Calculated properties

Crystal	Space group	Case	Functional	Remark	Computed bandgap [eV]	experiment
Pb2STe	C2/m	+1.5% uniaxial strain along [001]	WC	-	0.41	-
wurtzite AlAs	P63mc	-	HSE06	-	2.41	AlAs (phase not stated): band gap 2.22 eV (77 K, indirect, excitonic gap, photoluminescence)
HfSiC2	P3m1	+3% biaxial strain in the (0001) plane, other dimensions held	HSE06@PBE	-	1.59	-
NbWO₅	#107	fixed TiWO₅ cell	vdW-DF	-	0.00	-
ordered Si₀.₅Sn₀.₅	#44	(001) in-plane biaxial strain of +2.4%, no out-of-plane cell relaxation	WC	-	0.00	-
ordered Ga₀.₇₅Al₀.₂₅P	#25	ε_[001] = -3%, uniaxial	GW (G0W0 from PBEsol)	-	1.79	-
KRbCd₂O₃	#166	-	HSEsol	-	0.83	-
PbS	#186	-	HSE06	-	2.05	PbS (rock salt): band gap 0.4 eV (end member of PbS-SrS alloy series)
TiSi₂O₆	#21	fixed SnSi₂O₆ cell	PBEsol	-	4.02	-
Sr2HfZrN4	C2/m	+3% uniaxial strain along [100]	GLLB-SC	-	1.64	-
NbWAl₁₀	#148	ε_[0001] = -2%, uniaxial	rSCAN	-	0.00	-
ordered W₀.₇₅Mo₀.₂₅S₀.₅Se₁.₅	#6	ε_[010] = -1.5%, uniaxial	HSE06@PBE	-	1.28	-
BaPbSn₂O₆	#123	-	PBE	-	1.19	-
Nb₆CN₂	#149	-	r2SCAN	-	0.00	-
Nb2PAsS6	Cm	on the lattice of V2PAsS6	PBE	-	0.00	-
MnZnPCl	-	2D sheet	PBEsol	not the ground state	0.00	-
BaMoSe₄	#88	-	PBEsol	-	0.46	-
Mo₂Ta₃N₅	#166	external pressure of 20 GPa	r2SCAN	-	0.00	-
In₃P₂As	#156	-	r2SCAN	-	0.81	-
fergusonite YNbO4	C2/c	-	rev-vdW-DF2	-	3.60	band gap 4.4 eV (transmittance)
ordered Sn₀.₃₇₅Ge₀.₃₇₅Si₀.₂₅	#25	ε_[010] = +1%, uniaxial	PBE0	-	0.00	-
In₂GaAs₃	#119	-	HSE06	-	0.63	-
rock salt LaAs	-	external pressure of 1 GPa	WC	-	0.00	-
Ba2YNbO6	Fm-3m	-4.5% uniaxial strain along [111]	PBE	-	2.84	unstrained Ba2YNbO6 (Fm-3m): band gap 3.8 eV (powder, diffuse reflectance)
InGaAl2P4	P3m1	+3% biaxial strain in the (0001) plane	PBEsol	-	0.76	-
Ga₃As₂N	-	2D sheet	HSE03	-	1.04	-
GaB₅N₃Sb₃	#5	external pressure of 3 GPa	optB88-vdW	-	0.31	-
YScInN₃	#156	(112̄0)-plane biaxial strain: -0.8%	PBEsol	-	1.10	-
MgCdZn2O4	Amm2	-	GW (G0W0 from PBEsol)	-	1.61	-
GeS	-	2D sheet, uniaxially strained in-plane by -1.2%, normal to a shortest lattice vector	PBE	-	1.36	-
ordered Si₀.₅Ge₀.₂₅Sn₀.₂₅	#156	(0001)-plane biaxial strain: +3%	HSE06	-	0.00	-
CrWN2	Cm	-	HSE03	-	0.00	-